Calculated properties

With LDA (VWN), we obtain for Zn5SnS6 in P3m1, #156 an orientationally averaged effective hole mass (harmonic average) of 0.530 m_0. With PBEsol, we obtain for Ba2NbZrO6 in P4/mmm a bulk modulus K of 173 GPa. With HSEsol, we obtain for a sheet of GeWTe3 (on the lattice of GeCrTe3) (remark: doubtful: the step to a band edge, which was taken from another method's bands, may not hold here) a calculated band-gap energy of 0.27 eV. Experimentally, Tc (P63/mmc) has a volume of 14.30 Å³/atom (diffraction). With r²SCAN, we obtain for body-centered cubic technetium a volume per atom of 14.3 A^3/atom. With GFN1-xTB (tight binding), we obtain for Al2PAs in R3m (-1.2% biaxial strain in the (0001) plane) a total energy per atom referenced to zero strain of 2.927 meV/atom and a direction-averaged in-plane stress σip (positive for tension) of -1.856 GPa. With r²SCAN+rVV10, we obtain for Ge2SbGaTe5 in P3m1, #156 (+3% isotropic strain within the (0001) plane) (remark: doubtful) a DOS within ~0.2 eV of EF of 0.145 states/eV per atom. Calculations on AgLu in Pm-3m, #221 with PET-MAD-S 1.6 (machine-learned potential) yield a volume per atom of 21.8 A^3/atom. With PBEsol, we obtain for B3NP2 in P3m1, #156 (uniaxially strained by -0.75% along [11-20]) a CBM effective mass of 0.41 m_0. With revPBE, we obtain for ScSr2S3F in I4mm, #107 (remark: doubtful: it includes the strain energy of another functional's geometry) an E_f of -2.39 eV per atom. Calculations on GaLiCs2Cl6 in Fm-3m, #225 with PBEsol yield a CBM effective mass of 0.48 m_0. With PBEsol, we obtain for ZnCa3O4 in Pm-3m, #221 a volume per atom of 12.7 A^3/atom. With PBE+D3(BJ), we obtain for AgBiS2 in R-3m a minimum optical phonon frequency ω_min at the Γ point (imaginary modes negative) of 73.40 cm-1. With MACE-MPA-0 (machine-learned potential), we obtain for Cu2Ir in I4/mmm, #139 a G_Hill of 52.32 GPa, a Hill-averaged Young's modulus of 142.6 GPa, a C11 of 262.5 GPa, a C12 of 123.5 GPa, a C13 of 152.1 GPa and a C33 of 190.1 GPa. Calculations on 4H-GeC in P63mc (+2% biaxial strain in the (0001) plane) with PBEsol (remark: without LO-TO splitting) yield a maximum zone-center phonon frequency (no LO-TO splitting) of 756 cm-1. With LDA+SOC, we obtain for antimony (Sb) in Pm-3m, #221 (external pressure of 2 GPa) an avg. Fermi velocity vF of 15.85 10⁵ m/s. With PBEsol, we obtain for CoNiSb6 in C2/m (+2% biaxial strain in the (001) plane) a calculated band-gap energy of 0.00 eV. With WC, we obtain for a sheet of BiSb5Se9 (+2.4% uniaxial strain in its plane, at right angles to a shortest lattice vector, other dimensions held) an IP of 5.49 eV. With PBE+D3(BJ), we obtain for ordered W0.5Mo0.5Se2 in P-6m2, #187 ([1-100]–[11-20] shear strain: +1.2%) a ⟨dNN⟩ of 2.528 angstrom, a minimum distance from Se to its nearest neighbors of 2.524 angstrom and a longest Se bond length in the first coordination shell of 2.540 angstrom. Calculations on KNaGeF6 in F-43m (-1.5% biaxial strain in the (001) plane) with GW (G0W0@PBE) yield a calculated band-gap energy of 10.44 eV. With PBEsol, we obtain for LiMo3S6 in P-3m1 a DOS within ~0.2 eV of EF of 0.554 states/eV per atom. Calculations on Zn2CdO3 in Cm, #8 (uniaxially strained by +2% along [010]) with LDA (remark: doubtful: the gap is so narrow that the bands may be crossed or inverted) yield a calculated minimum direct band gap of 0.138 eV. Calculations on ordered ZnSn0.5Ge0.5O3 in R3, #146 with PBE yield a CBM effective mass of 0.20 m_0. With PBEsol, we obtain for ordered CsCl0.5Br0.5 in P4/mmm, #123 (+3.6% (001) biaxial strain, out-of-plane dimension fixed) (remark: without LO-TO splitting) a maximum zone-center phonon frequency (no LO-TO splitting) of 110 cm-1. With LAK, we obtain for GaGe2InTe5 in P3m1, #156 (remark: doubtful: it includes the strain energy of another functional's geometry) an E_f of -0.06 eV per atom.